Computed values

[DFT-PBE] KO6Ti2Y [Amm2, orthorhombic] (remark: doubtful: it includes the strain energy of another functional's geometry): energy of formation = -2.97 eV/atom
[DFT-PBEsol] ordered Ga0.5Al0.5Bi [P3m1, trigonal]: energy of formation = 0.09 eV/atom
[PET-OMAD-S (machine-learned potential)] CHfMo2N2 [P3m1, trigonal]: energy of formation = -0.63 eV/atom
[MACE-MPA-0 (machine-learned potential)] CdO2Sn [P4mm, tetragonal] (remark: doubtful: it includes the strain energy of another functional's geometry): energy of formation = -1.11 eV/atom
[SevenNet-l3i5+D3(BJ) (machine-learned potential)] O4SrZn3 [R-3m, rhombohedral]: energy of formation = -1.63 eV/atom
[vdW-DF-C09] ordered Hf0.25Ti0.75O2 [Pmmm, orthorhombic] (remark: doubtful: it includes the strain energy of another functional's geometry): energy of formation = -3.45 eV/atom
[DFT-PBE] ordered In0.5Ga0.5S [P4/mmm, tetragonal]: energy of formation = -0.39 eV/atom
[DFT-PBEsol] NbO4Os [Cmmm, orthorhombic] (remark: doubtful: it includes the strain energy of another functional's geometry): energy of formation = -1.80 eV/atom
[DFT-PBEsol] AlBi2FeO6 [R3]: energy of formation = -1.72 eV/atom
[DFT (LDA)] CSi4 [R-3m, rhombohedral]: energy of formation = 0.30 eV/atom
[MACE-MPA-0 (machine-learned potential)] GaInSeTe [Ima2, orthorhombic]: energy of formation = -0.41 eV/atom
[PET-OMat-S (machine-learned potential)] Lu2Ni3Si5 [Ibam, orthorhombic]: energy of formation = -0.75 eV/atom
[DFT-PBEsol] Ti2SiGe [Pmmm]: energy of formation = -0.56 eV/atom
[DFT (LDA)] CoPt [Pm-3m, cubic]: energy of formation = 0.13 eV/atom; vs experiment: CoPt (P4/mmm): formation enthalpy = -25 kJ/mol (thermochemical compilation)
[MACE-MPA-0 (machine-learned potential)] PbGe2SiTe5 [Cm]: energy of formation = -0.04 eV/atom
[revTPSS] BiMnPt [P42/mmc, tetragonal] (remark: doubtful: it includes the strain energy of another functional's geometry): energy of formation = 0.04 eV/atom
[AM05] ordered Hf0.25Ti0.75S2 [I-42m, tetragonal] (remark: doubtful: it includes the strain energy of another functional's geometry): energy of formation = -1.13 eV/atom
[DFT-PBEsol] Ba3O7Zr2 [I4/mmm, tetragonal]: energy of formation = -3.27 eV/atom
[DFT-PBEsol] As8BIn7 [Pmm2, orthorhombic]: energy of formation = -0.06 eV/atom
[r2SCAN+D3(BJ)] Cd2Ge2N3Cl3 [R3] (remark: doubtful: it includes the strain energy of another functional's geometry): energy of formation = -0.35 eV/atom
[DFT-PBE] B6Cr12Mn11 [Fm-3m, cubic]: energy of formation = -0.18 eV/atom
[PET-OMat-S (machine-learned potential)] Br2N2NbW [P-6m2, hexagonal]: energy of formation = 0.16 eV/atom
[LAK] As2In4NSb [Pm, monoclinic] (remark: doubtful: it includes the strain energy of another functional's geometry): energy of formation = -0.19 eV/atom
[PET-OMat-S (machine-learned potential)] NbSi4W [C2/m, monoclinic]: energy of formation = -0.39 eV/atom
[SevenNet-l3i5 (machine-learned potential)] O10SbTa3 [Pmm2, orthorhombic]: energy of formation = -2.43 eV/atom
[DFT-PBEsol] cubic barium titanate [Pm-3m, cubic]: energy of formation = -3.22 eV/atom; vs experiment: BaTiO3 (P4mm): formation enthalpy = -1659.8 kJ/mol, or -3.4405 eV/atom (298 K)
[SevenNet-l3i5 (machine-learned potential)] LiNaO6Ta2 [R3, rhombohedral]: energy of formation = -2.66 eV/atom
[DFT-PBE] Co5Ge2Ni3Si2 [Pmm2, orthorhombic]: energy of formation = -0.29 eV/atom
[DFT-PBE] AsNbS4, 2D form: energy of formation = -0.41 eV/atom
[revPBE] C4Si3Zr [P3m1, trigonal] (remark: doubtful: it includes the strain energy of another functional's geometry): energy of formation = -0.13 eV/atom
[DFT-PBE] As8Mn3Ni [P2/m, monoclinic]: energy of formation = -0.22 eV/atom
[TPSS] triclinic CuWO4 [P-1] (remark: doubtful: it includes the strain energy of another functional's geometry): energy of formation = -1.52 eV/atom; vs experiment: formation enthalpy = -1105 kJ/mol, or -1.9088 eV/atom (298 K)